First-principles data

PBEsol gives monoclinic In5Zn (No. 12) (remark: without LO-TO splitting) a highest zone-center phonon frequency of 127 cm⁻¹. optB88-vdW gives trigonal LaYCu2S4 (No. 164) a volume of 27.7 Å³ per atom. LDA predicts that Al2B4As5P (Cm) (remark: doubtful: it includes the strain energy of another functional's geometry) has a formation energy of 0.00 eV per atom. PBEsol predicts that rhombohedral MgCdHg3S5 (No. 160) ((10-10) in-plane biaxial strain of -1.5%) (remark: without LO-TO splitting) has a highest zone-center phonon frequency of 358 cm⁻¹. vdW-DF2 predicts that tetragonal In2CdF4 (No. 139) has an elastic constant C33 of 15.58 GPa, an elastic constant C44 of 10.81 GPa and a Poisson's ratio (Hill average) of 0.240. r²SCAN predicts that Ir2Hg5 (C2/m) (on the lattice of Ir2Ag5) has a density of states within about 0.2 eV of the Fermi level of 0.547 states/eV per atom. PBEsol gives trigonal TiTaNbC3 (No. 164) a resistivity at 300 K of 19.9 μΩ cm. PET-OMat-S (machine-learned potential) predicts that tetragonal ZrTaTi2Ge2 (No. 99) (remark: without LO-TO splitting) has a highest zone-center phonon frequency of 336 cm⁻¹. SOGGA11 gives triclinic In2AlGa3Sb6 (No. 1) a calculated smallest direct gap of 0.371 eV. PBEsol gives tetragonal InAlBi2 (No. 122) (remark: without LO-TO splitting) a highest zone-center phonon frequency of 280 cm⁻¹. r2SCAN+SOC gives hexagonal BaPt3B2 (No. 191) a density of states within about 0.2 eV of the Fermi level of 0.379 states/eV per atom. PBEsol predicts that monoclinic GaAlB2P4 (No. 8) has a longitudinal speed of sound in a polycrystal of 8.278 km/s, a transverse speed of sound in a polycrystal of 4.959 km/s and an elastic Debye temperature of 655.7 K. Experiment gives SiO2 (rutile (stishovite), P42/mnm) at ambient pressure a highest zone-centre phonon of 967 cm⁻¹ (Raman scattering). r2SCAN+D4 gives pyrite-type silicon dioxide (No. 205) (6 GPa) (remark: without LO-TO splitting) a highest zone-center phonon frequency of 854 cm⁻¹. r²SCAN predicts that monoclinic MgCuInS3 (No. 8) has a volume of 21.7 Å³ per atom. PBEsol predicts that tetragonal ZrNi5As (No. 123) has a density of states within about 0.2 eV of the Fermi level of 0.480 states/eV per atom, a shear modulus (Hill average) of 54.34 GPa, a Young's modulus (Hill average) of 148.2 GPa, an elastic constant C11 of 237.9 GPa, an elastic constant C12 of 158.3 GPa and an elastic constant C13 of 151.0 GPa. MS0 gives tetragonal Cu2YGaS4 (No. 82) a volume of 20.9 Å³ per atom. PBEsol+D3(BJ) predicts that MgHg4STe4 (Imm2) has a volume of 31.7 Å³ per atom. LDA gives WMoPtNi (Pmmm) a density of states within about 0.2 eV of the Fermi level of 0.869 states/eV per atom and a mean Fermi velocity of 3.542 10⁵ m/s. HSE06 gives hexagonal ScNiZn4 (No. 187) a density of states within about 0.2 eV of the Fermi level of 0.341 states/eV per atom. PET-OMAD-S (machine-learned potential) predicts that HfTaGaC (P-3m1) has a volume of 14.9 Å³ per atom. PBEsol gives hexagonal Sr2PtCuAs2 (No. 187) (remark: without LO-TO splitting) a highest zone-center phonon frequency of 231 cm⁻¹. PET-OMAD-S (machine-learned potential) predicts that tetragonal Ta2Nb (No. 139) has a bulk modulus of 165 GPa. r²SCAN gives RbCaSbI6 (P312) a calculated smallest direct gap of 2.828 eV. r²SCAN predicts that monoclinic InGa2P3 (No. 12) has a volume of 22.1 Å³ per atom.